molybdenum diphosphide [C2/m, No. 12], +2.4% uniaxial strain parallel to [001] by r2SCAN+SOC -> calculated electronic band gap 0.00 eV; vs expt.: unstrained MoP2 (orthorhombic Cmc21): band gap = 0 eV (metallic, no gap)
Pb₂Cd₂SnSe₅ [P1̄, No. 2], 1 GPa by HSE06 hybrid DFT -> calculated electronic band gap 0.84 eV
SrIr₂Si₂ [I4/mmm, No. 139], +3% [100] uniaxial strain, lateral dimensions fixed by vdW-DF-C09 -> calculated electronic band gap 0.00 eV
Cr₄Co₂CAs [P3̄m1, No. 164] by DFT-LDA -> calculated electronic band gap 0.00 eV
AuMnS₂ [P2/c, No. 13] by r2SCAN meta-GGA (remark: doubtful: it relaxed to a cell whose proportions differ from the given one's by over 8%) -> calculated electronic band gap 0.00 eV
Rb2UF6 [P-62m] by HSE06 hybrid DFT -> calculated electronic band gap 3.54 eV
C₄Cl₆ [C2/m, No. 12] by HSE06+D3(BJ) -> calculated electronic band gap 5.51 eV
Hf3Pt2FeAl3 [P-62m] by r2SCAN+SOC -> calculated electronic band gap 0.00 eV